First-principles data

We ran DFT-r2SCAN on pyrochlore neodymium stannate and found that its bulk modulus is 181 GPa. Experimentally, it has a bulk modulus of 199 GPa (polycrystal, ultrasonic resonance).